KN5O2Si (P21/c) was studied in HSE12, where its theoretical minimum direct band gap equals 3.114 eV.
Within PBEsol, GeO6Si2 (C222) (+1.6% biaxial strain in the (001) plane) is found to have an effective mass of electrons of 0.54 mₑ.
α-Cl4Mo (on the lattice of NbCl4) was studied in rev-vdW-DF2, where its electronic DOS in a window of about ±0.2 eV centered on the Fermi energy equals 0.567 states/eV per atom, its spin polarization around the Fermi energy equals 43.12 % and its highest spin moment of any atom equals 0.672 μ_B.
Al3Cu (P63/mmc) (on the lattice of RhAl3) was studied in HSE06, where its theoretical E_gap equals 0.00 eV.
Within MACE-MPA-0 (machine-learned potential), CoCr8 (I4/mmm) is found to have a lowest optical-branch frequency at the BZ center (negative for an imaginary mode) of 132.1 cm^-1.
As measured, SiS2 (I-42d) at ambient pressure has a volume of 21.34 Å³/atom (diffraction). SiS2 (I-42d) (at 6 GPa) was studied in PBEsol, where its volume per atom equals 18.4 Å³/atom.
C4H16Cl6N2Pt (Immm) (-0.8% uniaxial strain along [100]) was studied in r²SCAN+rVV10, where its theoretical E_gap equals 2.42 eV.
In the lab, MgTiO3 (R-3) shows a formation enthalpy of -1570 kJ/mol (298 K, Kubaschewski's thermochemical tables). MgTiO3 (R-3c) was studied in RPA@r²SCAN, where its heat of formation equals -3.07 eV per atom.